Mn2HfTiO6 (R3)
functional: HSE
computed energy gap: 3.39 eV

ordered Ga0.25Al0.75As (Cm, #8), [001], [010] shear strain component = +1.5%
functional: GLLB-SC
computed energy gap: 1.78 eV
lab value: unstrained Ga0.25Al0.75As (alloy, F-43m): band gap 2.0 eV (300 K, indirect, Schottky barrier photoresponse)

In1 P1, (001) biaxial strain, ε = -0.5%
functional: PBE+D3
computed energy gap: 0.64 eV
lab value: unstrained In1 P1 (F-43m): band gap 1.41 eV (direct)

In1 Te1 (C2/m, #12)
functional: PBE+D3(BJ)
remark: doubtful: the gap is so narrow that the bands may be crossed or inverted
computed energy gap: 0.09 eV
lab value: In1 Te1 (tetragonal TlSe-type, I4/mcm): band gap 0.4 eV (77 K, scanning tunnelling spectroscopy)

CuPt-type In0.5Ga0.5P
functional: GW (G0W0 from PBEsol)
computed energy gap: 1.18 eV
lab value: band gap 1.85 eV (CuPt-ordered, 298 K, ordered alloy, smallest gap observed)

ordered In0.5Al0.5N (P3m1, #156), lattice fixed to that of GaAlN2
functional: HSE06@PBE
computed energy gap: 2.09 eV
lab value: In0.5Al0.5N (alloy, wurtzite, P63mc): optical gap 2.56 eV (film, sputtered on sapphire, degenerate n-type 10^20-10^21 cm-3, Burstein-Moss shifted)

C1 Ge1 Si2 (P3m1, #156), uniaxially strained by -2.4% along [0001]
functional: WC
computed energy gap: 0.00 eV

ordered PbZr0.5Hf0.5O3 (R3m, #160)
functional: HSE06@PBE
computed energy gap: 4.43 eV

ilmenite TiFeO3 (R-3, #148)
functional: optB88-vdW
computed energy gap: 0.00 eV

ordered NaAl0.5In0.5Si2O6 (C2, #5), (001) biaxial strain, ε = +2.4%
functional: PBE0@PBE
computed energy gap: 6.59 eV

scheelite-type HfGeO4
functional: HSE06@PBE
computed energy gap: 5.95 eV

ordered Ge0.5Si2.5N4 (I-4, #82), uniaxially strained by -0.75% along [110]
functional: HSE06@PBE
computed energy gap: 5.26 eV